Calculated properties

Compound, Symmetry, Case, Functional, Cell volume per atom [Å³/atom], experimental value
Bi3InN4, Pm-3m, -, LDA, 15.3, -
YNbC2, "R-3m, no. 166", -, PBEsol, 12.9, -
Ni7Ge2Si2, "P3m1, no. 156", under 8 GPa pressure, PET-OMat-S (machine-learned potential), 11.5, -
Ir2Pt2AlAs, "P4mm, no. 99", -, PET-MAD-S 1.6 (machine-learned potential), 15.6, -
GeCSi6, "Cm, no. 8", -, PBEsol, 18.0, -
HfGeO4, "Cmmm, no. 65", -, PBE, 11.3, HfGeO4 (I41/a): volume = 10.34 Å³/atom (diffraction)
ScAlN2, Pna21, -, PBEsol, 12.0, -
Ta3VO10, "Pm, no. 6", under 9 GPa pressure, LDA, 11.9, -
GaVCSi, P3m1, -, PET-OMat-S (machine-learned potential), 15.1, -
InGa2BN4, "P3m1, no. 156", under 8 GPa pressure, GFN1-xTB (tight binding), 11.3, -
rock salt InN, -, -, r²SCAN, 12.6, InN (P63mc): volume = 15.39 Å³/atom (diffraction)
InAlO3, "R32, no. 155", -, MACE-MPA-0 (machine-learned potential), 10.8, -